Simulation summary

At the r2SCAN meta-GGA level, CdSe2Zn (P-4m2) ((001)-plane biaxial strain: +1%) shows a volume per atom of 25.8 Å^3/atom.
At the HSE06 hybrid DFT level, Ga2IrSc (Cmcm) (uniaxial strain ε = -1.5% along [010]) shows a volume per atom of 16.8 Å^3/atom.
According to rVV10, AsCdLi (R-3m) has a volume per atom of 22.5 Å^3/atom.
At the HSE06 hybrid DFT level, IrPt2Al3 (Cmmm) shows a volume per atom of 14.1 Å^3/atom.
According to DFT-LDA, Al3In2P5 (I-4m2) (at 3 GPa) has a volume per atom of 21.1 Å^3/atom.
According to DFT (PBEsol), Mo2PtNi (I4/mmm) has a volume per atom of 13.9 Å^3/atom.
According to DFT (PBEsol), HfMg2N4Ti (P2/m) (uniaxial strain ε = +0.5% along [001]) has a volume per atom of 10.5 Å^3/atom.
At the PET-OMAD-S (machine-learned potential) level, Al2Cs2N2S (C2/m) shows a volume per atom of 20.2 Å^3/atom.
According to r2SCAN+D4, Ca2O3Zn (P-3m1) has a volume per atom of 12.2 Å^3/atom.
According to PET-MAD-S 1.6 (machine-learned potential), C2GeSi3 (I-4m2) ((100)-plane biaxial strain: +1.5%) has a volume per atom of 13.4 Å^3/atom.
At the HSE12 level, NbOsSb (F-43m) shows a volume per atom of 19.4 Å^3/atom.
According to DFT (PBEsol), Ge2ScY (Amm2) has a volume per atom of 20.4 Å^3/atom.
At the HSE06 hybrid DFT level, Cd4SSe3 (Pm) ((001)-plane biaxial strain: +1.6%) shows a volume per atom of 28.5 Å^3/atom.
According to PET-MAD-S 1.6+D3(BJ) (machine-learned potential), PS (C2/c) (at 2 GPa) has a volume per atom of 20.9 Å^3/atom. When PS (C2/c) at ambient pressure is measured, the volume is 23.57 Å³/atom (diffraction).
According to SevenNet-l3i5 (machine-learned potential), O6Rb2SnTe (R3) has a volume per atom of 17.6 Å^3/atom.
According to WC, HfMgPtZn (F-43m) (at 15 GPa) has a volume per atom of 15.2 Å^3/atom.